Computed values

Crystal  Space group  Case  Theory  Remark  Volume [Å³ per atom]  measured
ordered Hf0.25Zr0.75O2  Amm2  (010) plane strained biaxially by -0.5%  PET-OMat-S (machine-learned potential)  -  11  -
TiO2  Fd-3m  -  DFT (PBE)  -  25  TiO2 (P42/mnm): volume = 10.40 Å³/atom (diffraction)
TiCu  P-6m2  at 2.5 GPa  EAM (force field)  doubtful: it relaxed to a cell whose proportions differ from the given one's by over 8%  15  TiCu (P4/mmm) at ambient pressure: volume = 14.08 Å³/atom (diffraction)
La2MnFeO6  R-3  -  DFT (PBEsol)  not the ground state  12  -
Zr4C3N  Pm-3m  -  DFT (PBE)  -  13  -
AlCd2  I4/mmm  -  DFT (PBE)  -  22  -
InGa3O6  Cm  +2.4% biaxial strain in the (100) plane  DFT (PBE)  -  12  -
LaTi2SbO6  Cm  at 16 GPa  DFT (PBEsol)  -  11  -
NaLaTi2O6  Pmm2  at 10 GPa  MACE-MPA-0 (machine-learned potential)  -  11  -
TiVCd  I4mm  -  DFT (PBEsol)  -  16  -
TiTa7Al2C6  P3m1  (0001) plane strained biaxially by -1.5%  DFT (PBEsol)  -  12  -
RuCo  Cmmm  -  DFT-LDA  doubtful  12  -
cubic EuTiO3  -  (110) plane strained biaxially by +1.2%  DFT (PBEsol)  -  12  unstrained EuTiO3 (Pm-3m): volume = 11.91 Å³/atom (diffraction)
cubic BaTiO3  Pm-3m  -  DFT (PBE)  -  13  volume = 13.14 Å³/atom (298 K, diffraction)
Co3Pd5Ni2  P3m1  +1.5% uniaxial strain along [11-20]  DFT (PBE)  -  13  -
RbLuSbI  R3m  at 4 GPa  r2SCAN meta-GGA  -  34  -